DFT results

## VWB2 (I41md)
r²SCAN results
bulk modulus: 327 GPa

## GeF2 (P212121)
r²SCAN results
calculated density: 3.75 g cm⁻³
cohesive energy: 4.05 eV per atom
experiment: density 3.64 g/cm³ (orthorhombic, 298 K), cohesive energy 4.19 eV per atom (heats of formation)

## Be2Se3Zn (Cc)
r2SCAN+rVV10 results
E_form: -0.89 eV per atom

## Sr15Ni5O24 (Pmmm)
r²SCAN results
remark: the magnetic order is undecided
largest atom-resolved magnetic moment: 0.72 μ_B
magnetization: 0.05 T
abs(P(E_F)): 58 %
E(lowest non-FM order) − E(FM): 0.0 meV per magnetic atom

## Mg7O8V (R-3m)
r2SCAN+U results
theoretical bandgap: 2.40 eV

## Mn4Pd3Pt (I4/mmm)
r²SCAN results
bulk modulus: 153 GPa

## Ge5SiSn (R-3m)
r²SCAN results
calculated density: 5.02 g cm⁻³
energy above the lowest-energy combination of other phases: 51 meV/atom
cohesive energy: 3.85 eV per atom
DOS at E_F: 0.01 per eV per atom

## B1 OZn
r2SCAN, harmonic results
lowest Γ-point optical phonon frequency (r2SCAN, negative if imaginary): 240 cm⁻¹
r2SCAN wavenumber of the highest optical mode at Γ excluding the non-analytical term: 240 cm⁻¹
minimum r2SCAN phonon frequency at cell-doubling zone-boundary points (negative if imaginary): 134 cm⁻¹
softest unstable phonon frequency calculated with the r2SCAN functional (negative, or 0 if there is none): 0 cm⁻¹
highest phonon frequency calculated with r2SCAN: 544 cm⁻¹
mean phonon wavenumber at the r²SCAN level: 269 cm⁻¹
experiment: OZn (P63mc): highest zone-centre phonon 552 cm⁻¹ (the silent B1 mode, at 10 K, by inelastic neutron scattering, on a single crystal)

## Ga3O6Y (I41/acd)
r²SCAN results
calculated density: 5.78 g cm⁻³
energy above the lowest-energy combination of other phases: 96 meV/atom
cohesive energy: 5.45 eV per atom

## Bi2Sb2PoSe2 (R-3m)
r2SCAN+D4 results
calculated density: 7.71 g cm⁻³
energy above the lowest-energy combination of other phases: 61 meV/atom
DOS at E_F: 0.04 per eV per atom

## BeNbO4Rb (Pna21)
r²SCAN results
net spin moment: 0.00 μ_B/atom

## TaNb2Se5 (R3m)
r2SCAN+rVV10 results
calculated density: 7.44 g cm⁻³
energy above the lowest-energy combination of other phases: -6 meV/atom
cohesive energy: 5.44 eV per atom
DOS at E_F: 0.34 per eV per atom

## CoNbTe2 (P21/c)
r²SCAN results
calculated density: 7.07 g cm⁻³
energy above the lowest-energy combination of other phases: 86 meV/atom
cohesive energy: 4.30 eV per atom
DOS at E_F: 0.47 per eV per atom

## BiO6V2 (P21/m)
r²SCAN results
largest atom-resolved magnetic moment: 0.45 μ_B
magnetization: 0.11 T
E(lowest non-FM order) − E(FM): 1 meV per magnetic atom

## Cr4Cu8Ge3O16 (P2/m)
r2SCAN+U results
spin-spiral stabilization energy relative to the most stable collinear configuration: 0.0 meV per magnetic atom
magnitude of the spin-spiral wave vector q: 0 ° per nm
canting angle from collinear alignment of the spin spiral's closest spins that rotate relative to each other: 0.00 degrees
relative reduction in the energy cost of a spin twist due to competing magnetic couplings: 70 %

## N6NbSi2Ta (P21)
r²SCAN results
volume per atom: 11.7 A^3/atom

## ScRhW3O12 (R-3)
HSE06 results
theoretical E_g^dir: 3.86 eV
theoretical band gap in the presence of spin-orbit coupling: 3.77 eV

## CoZn (P4/mmm)
r2SCAN with spin-orbit coupling, self-consistent results
MAE per unit volume K in r2SCAN with self-consistent spin-orbit coupling: -2.00 MJ/m³
MAE per magnetic atom (r2SCAN, self-consistent): -0.300 meV

## Co5Al2Te3 (P4/mmm)
r2SCAN+rVV10 results
volume per atom: 18.2 A^3/atom

## CoGe2Pd5Si (Amm2), (122) facet
r²SCAN results
surface energy per unit area: 1.39 J m⁻²

## HfPd2Se6Ta (C2/m)
r2SCAN+rVV10 results
volume per atom: 23.0 A^3/atom

## InO4Os (P2/c)
r²SCAN results
volume per atom: 11.8 A^3/atom

## K4BN2Cl (Pm), no spin
r²SCAN results
calculated density: 2.03 g cm⁻³
cohesive energy: 3.51 eV per atom

## InNaTe2 (I-42d)
r2SCAN+rVV10 results
E_form: -0.71 eV per atom

## Lu2O4Sn (P-1)
r2SCAN+rVV10 results
theoretical bandgap: 1.29 eV

## K4BeP2 (Fdd2)
r²SCAN results
calculated density: 1.72 g cm⁻³
energy above the lowest-energy combination of other phases: 41 meV/atom
cohesive energy: 2.47 eV per atom

## SrSmCrRuO6 (P21)
a test of r2SCAN's magnetic order (no splitting calculated) results
average altermagnetic spin splitting (HSE06): 0.000 eV

## NiAs-type CrTe (P63/mmc)
r2SCAN+rVV10 results
calculated density: 6.38 g cm⁻³
cohesive energy: 3.49 eV per atom
DOS at E_F: 0.372 per eV per atom

## Co2MnW (P21/m)
r²SCAN results
largest atom-resolved magnetic moment: 3.19 μ_B
magnetization: 0.00 T
abs(P(E_F)): 0.00 %
E(lowest non-FM order) − E(FM): -27 meV per magnetic atom

## HNi3Sc (Pm-3m), double counting: fixed, bands: r2scan, kelvin: 600
r2SCAN+DMFT at 600 K with a fixed double counting results
proportion of states on the magnetic ions at the poorer edge of the DMFT band gap, defined as 0 if the gap is absent or set by a broad band: 0.00 %

## brownmillerite Fe2O5Sr2 (Pbcm)
r2SCAN+U results
modulus of elasticity in shear: 57 GPa
E: 149 GPa

## Co5LiMn6N24Si12 (P1)
r²SCAN results
E_form: -0.90 eV per atom